r2SCAN run on Fe5Ga3Ge2 in Cmcm finished: maximum on-site magnetic moment = 2.51 μB, volume magnetization μ0M = 0.00 T, abs(P(EF)) = 0.00 %, energy of the lowest non-ferromagnetic order relative to the ferromagnetic state = -13 meV per magnetic atom
r2SCAN run on YCoNi in Imma finished: maximum on-site magnetic moment = 1.57 μB, volume magnetization μ0M = 0.00 T, abs(P(EF)) = 0.00 %, energy of the lowest non-ferromagnetic order relative to the ferromagnetic state = -5 meV per magnetic atom
r2SCAN run on CuMnBr4 in I-4 finished: maximum on-site magnetic moment = 4.29 μB, volume magnetization μ0M = 0.25 T, energy of the lowest non-ferromagnetic order relative to the ferromagnetic state = 28 meV per magnetic atom
r²SCAN+U run on CaMnB2O5 in P21/c finished: maximum on-site magnetic moment = 4.25 μB, volume magnetization μ0M = 0.00 T, energy of the lowest non-ferromagnetic order relative to the ferromagnetic state = -21 meV per magnetic atom
r²SCAN+rVV10 run on Y5Hg2Te2 in Cmce finished: maximum on-site magnetic moment = 0.09 μB, volume magnetization μ0M = 0.05 T, abs(P(EF)) = 70 %, energy of the lowest non-ferromagnetic order relative to the ferromagnetic state = 7 meV per magnetic atom
r²SCAN+U run on Cu2NiO4 in C2/c finished: maximum on-site magnetic moment = 1.68 μB, volume magnetization μ0M = 0.00 T, energy of the lowest non-ferromagnetic order relative to the ferromagnetic state = -12 meV per magnetic atom
r2SCAN run on Ti7Al6 in R-3m finished: maximum on-site magnetic moment = 0.65 μB, volume magnetization μ0M = 0.02 T, abs(P(EF)) = 9 %
r²SCAN+U run on Na4FeO4 (sodium ferrate(IV)) in P-1 finished: maximum on-site magnetic moment = 3.06 μB, volume magnetization μ0M = 0.00 T, energy of the lowest non-ferromagnetic order relative to the ferromagnetic state = -4 meV per magnetic atom; vs experimental value: ordered moment 3.36 μB (for Fe, give or take 0.12, at 2 K, by neutron diffraction, on a powder)
r2SCAN run on Y4Ga3Ge in Pmm2 (remark: the magnetic order is undecided) finished: maximum on-site magnetic moment = 0.13 μB, volume magnetization μ0M = 0.08 T, abs(P(EF)) = 4 %, energy of the lowest non-ferromagnetic order relative to the ferromagnetic state = 9 meV per magnetic atom
r2SCAN run on Y2Ni7 in R-3m (remark: the magnetic order is undecided) finished: maximum on-site magnetic moment = 0.48 μB, volume magnetization μ0M = 0.16 T, abs(P(EF)) = 41 %, energy of the lowest non-ferromagnetic order relative to the ferromagnetic state = 2 meV per magnetic atom; vs experimental value: ordered moment 0.06 μB (polycrystal, for Ni, 4 K, SQUID magnetisation at 50 kOe), net moment 0.0622 μB/atom
r2SCAN run on MnFe2Co3 in P4/mmm finished: maximum on-site magnetic moment = 3.34 μB, volume magnetization μ0M = 2.37 T, abs(P(EF)) = 80 %, energy of the lowest non-ferromagnetic order relative to the ferromagnetic state = 183 meV per magnetic atom
OFR2 run on L11 NiCu (remark: the magnetic order is undecided) finished: maximum on-site magnetic moment = 0.21 μB, volume magnetization μ0M = 0.00 T, abs(P(EF)) = 0.00 %, energy of the lowest non-ferromagnetic order relative to the ferromagnetic state = -1 meV per magnetic atom
r²SCAN+U run on CoGa2O4 (cobalt gallate) in Fd-3m finished: maximum on-site magnetic moment = 2.52 μB, volume magnetization μ0M = 0.00 T, energy of the lowest non-ferromagnetic order relative to the ferromagnetic state = -9 meV per magnetic atom
r2SCAN run on U2Co2Al in P4/mbm finished: maximum on-site magnetic moment = 1.59 μB, volume magnetization μ0M = 0.42 T, abs(P(EF)) = 11 %
r2SCAN run on V2Ni in P42/mnm (remark: the magnetic order is undecided) finished: maximum on-site magnetic moment = 0.30 μB, volume magnetization μ0M = 0.11 T, abs(P(EF)) = 2 %
r2SCAN run on Zr6Ru7Al16 in Fm-3m finished: maximum on-site magnetic moment = 0.20 μB, volume magnetization μ0M = 0.00 T, abs(P(EF)) = 0.00 %, energy of the lowest non-ferromagnetic order relative to the ferromagnetic state = -5 meV per magnetic atom